Crystal; Symmetry; Case; Functional; Remark; Result; lab value
rhombohedral InGaO3; R3c, rhombohedral; using the BiGaO3 cell parameters; MACE-MPA-0 (machine-learned potential); -; "Voigt–Reuss–Hill shear modulus 31.68 GPa; isotropic Young's modulus in the Voigt–Reuss–Hill (VRH) scheme 83.21 GPa; C11 156.0 GPa; C12 89.89 GPa; C13 17.99 GPa; C33 127.9 GPa"; -
orthorhombic LaBiAl2O6; Imm2, orthorhombic; -; PBEsol; -; mean atomic volume 10.9 A^3/atom; -
PtSi; P63mc; -; MS2; doubtful: it includes the strain energy of another functional's geometry; formation energy per atom -0.09 eV per atom; PtSi (Pnma): formation enthalpy -120 kJ/mol (298.15 K)
orthorhombic ordered Ge0.5Si0.5O2; C2221, orthorhombic; +1% strain applied along the [001] axis; HSE06@PBE; -; computed smallest valence-to-conduction band gap at the same k-point 6.099 eV; -
cubic LiIn; Pm-3m, cubic; -; MACE-MPA-0 (machine-learned potential); -; mean atomic volume 19.5 A^3/atom; LiIn (Fd-3m): volume 19.53 Å³/atom (diffraction)
Ge4SSe3; Pm; -1.6% biaxial strain in the (001) plane; rev-vdW-DF2; -; mean atomic volume 22.2 A^3/atom; -
hexagonal In4O4SeS; P-6m2, hexagonal; biaxially strained by -0.5% in the (0001) plane; SevenNet-0 (machine-learned potential); -; mean atomic volume 15.7 A^3/atom; -
monoclinic IrPt2NiSi4; Pm, monoclinic; -; PBE; -; near-Fermi-level density of states (DOS, window half-width ≈ 0.2 eV) 0.258 states/eV per atom; -